Si-site Br (Br_Si) (site 1 of 3) in BaSi2 (Pnma) (1 in 16) was studied in PBEsol, where its unit-cell parameter a equals 8.702 Å, its lattice parameter b equals 6.670 Å, its lattice parameter c equals 11.56 Å, its mean distance between the dopant and its 3 nearest neighbours equals 3.174 Å and its ΔV/V (per-atom volumes) equals 0.808 %. La-site Sr (Sr_La) (site 2 of 2) in La6IrCoPt2 (R3) (1 in 24) was studied in r²SCAN, where its unit-cell parameter a equals 7.273 Å, its lattice parameter c equals 20.01 Å, its mean distance between the dopant and its 4 nearest neighbours equals 3.101 Å and its ΔV/V (per-atom volumes) equals 0.162 %. Within r²SCAN, Pb-site Rh (Rh_Pb) (6-fold site) in red lead (Pb3O4) (1 in 12) is found to have a unit-cell parameter a of 8.824 Å, a lattice parameter c of 6.531 Å, a mean distance between the dopant and its 6 nearest neighbours of 2.008 Å and a ΔV/V (per-atom volumes) of -3.256 %. Within r²SCAN, Mo-site vanadium in MoAl5 (P6322) (1 in 6) is found to have a unit-cell parameter a of 4.865 Å, a lattice parameter c of 8.839 Å, a mean distance between the dopant and its 12 nearest neighbours of 2.759 Å and a ΔV/V (per-atom volumes) of -0.233 %. Within r²SCAN, Ir-site Ru (Ru_Ir) (site 3 of 4) in V2IrCoGe2 (Pm) (1 in 8) is found to have a unit-cell parameter a of 6.922 Å, a lattice parameter b of 3.973 Å, a lattice parameter c of 13.24 Å, a mean distance between the dopant and its 8 nearest neighbours of 2.472 Å and a ΔV/V (per-atom volumes) of -0.087 %. Cu-site Zn (Zn_Cu) in BaYCuTe3 (Cmcm) (25% Zn) was studied in r²SCAN, where its unit-cell parameter a equals 4.427 Å, its lattice parameter b equals 15.02 Å, its lattice parameter c equals 11.46 Å, its mean distance between the dopant and its 4 nearest neighbours equals 2.675 Å and its ΔV/V (per-atom volumes) equals 0.651 %. YPt3P (I4mm) was studied in r²SCAN, where its unit-cell parameter a equals 3.983 Å and its lattice parameter c equals 10.92 Å. Within r²SCAN, SiO2 (Im-3m) is found to have a unit-cell parameter a of 9.889 Å. Within HSE06, GeSiN2O (Cc) is found to have a unit-cell parameter a of 9.130 Å, a lattice parameter b of 5.632 Å, a lattice parameter c of 4.984 Å, a mass per unit volume of 3.752 g/cm^3, an average nearest-neighbor distance ⟨dNN⟩ of 1.688 Å and a conventional unit cell angle β of 90.65 degrees. As-site C (C_As) (site 6 of 6) in ordered GaP0.25As0.75 (Cm) (1 in 12) was studied in r²SCAN, where its unit-cell parameter a equals 25.75 Å, its lattice parameter b equals 3.910 Å, its lattice parameter c equals 6.782 Å, its mean distance between the dopant and its 4 nearest neighbours equals 2.042 Å and its ΔV/V (per-atom volumes) equals -3.753 %. Within r²SCAN, As-site Sn (Sn_As) (site 3 of 5) in InAl2B2As5 (R3m) (1 in 15) is found to have a unit-cell parameter a of 3.821 Å, a lattice parameter c of 48.75 Å, a mean distance between the dopant and the closest atom of 2.220 Å and a ΔV/V (per-atom volumes) of 1.496 %. HfPt6Ga (P4/mmm) was studied in r²SCAN, where its unit-cell parameter a equals 3.971 Å, its lattice parameter c equals 7.876 Å, its mass per unit volume equals 18.97 g/cm^3, its average nearest-neighbor distance ⟨dNN⟩ equals 2.788 Å and its mean bond length at the Ga site for 12-fold coordination equals 2.790 Å. Within PBEsol, UPdIn (P31m) is found to have a unit-cell parameter a of 7.167 Å and a lattice parameter c of 4.218 Å. Mo-site Lu (Lu_Mo) in α-MoB2 (5.56% Lu) was studied in r²SCAN, where its unit-cell parameter a equals 3.031 Å, its lattice parameter c equals 3.329 Å, its mean distance between the dopant and its 12 nearest neighbours equals 2.440 Å and its ΔV/V (per-atom volumes) equals 1.109 %. Rb3AuSn4 (Pmmn) was studied in HSE06, where its unit-cell parameter a equals 7.297 Å, its lattice parameter b equals 13.33 Å, its lattice parameter c equals 6.642 Å, its mass per unit volume equals 4.771 g/cm^3, its average nearest-neighbor distance ⟨dNN⟩ equals 3.119 Å and its min. internuclear distance equals 2.813 Å. Within r²SCAN, Ca2Ag (I4/mmm) is found to have a unit-cell parameter a of 3.712 Å and a lattice parameter c of 13.40 Å. Within HSE06, RbLi2YCl6 (R-3) is found to have a unit-cell parameter a of 6.595 Å, a lattice parameter c of 23.62 Å, a mass per unit volume of 2.245 g/cm^3, an average nearest-neighbor distance ⟨dNN⟩ of 2.625 Å and a min. internuclear distance of 2.536 Å. WMo3S2Se6 (Pm) was studied in r2SCAN+rVV10, where its unit-cell parameter a equals 5.658 Å, its lattice parameter b equals 3.270 Å and its lattice parameter c equals 13.00 Å. Within r²SCAN, Pb substituting for Pd (13-fold site) in Pd6Sn2Te (P-62m) (1 in 18) is found to have a unit-cell parameter a of 7.521 Å, a lattice parameter c of 3.306 Å, a mean distance between the dopant and its 13 nearest neighbours of 3.113 Å and a ΔV/V (per-atom volumes) of 4.082 %. Co-site Ru (Ru_Co) in Ti2CoAl3 (P63/mmc) (16.7% Ru) was studied in PBEsol, where its unit-cell parameter a equals 5.071 Å, its lattice parameter c equals 7.871 Å, its mean distance between the dopant and its 6 nearest neighbours equals 2.514 Å and its ΔV/V (per-atom volumes) equals 0.864 %. Within r²SCAN, P-site S (S_P) in Pd7SnP2Te2 (I4/mmm) (25% S) is found to have a unit-cell parameter a of 3.955 Å, a lattice parameter c of 28.58 Å, a mean distance between the dopant and its 5 nearest neighbours of 2.390 Å and a ΔV/V (per-atom volumes) of 0.198 %. Within r²SCAN, Ga-site Ge (Ge_Ga) (8-fold site) in MgCo4Ga3 (R-3m) (1 in 12) is found to have a unit-cell parameter a of 4.055 Å, a lattice parameter c of 19.85 Å, a mean distance between the dopant and its 8 nearest neighbours of 2.419 Å and a ΔV/V (per-atom volumes) of 0.038 %. Within r²SCAN, Zr2Al3 (Fdd2) is found to have a unit-cell parameter a of 9.591 Å, a lattice parameter b of 13.94 Å, a lattice parameter c of 5.568 Å, a mass per unit volume of 4.699 g/cm^3, an average nearest-neighbor distance ⟨dNN⟩ of 2.734 Å and a min. internuclear distance of 2.637 Å. Measurements on Zr2Al3 (Fdd2) find a = 9.601, b = 13.91, c = 5.578 Å (on the paper's own axes) and a density of 4.7 g/cm³ (X-ray density). Within r²SCAN, Nb6CP2 (C2/m) is found to have a unit-cell parameter a of 10.45 Å, a lattice parameter b of 3.348 Å and a lattice parameter c of 7.822 Å.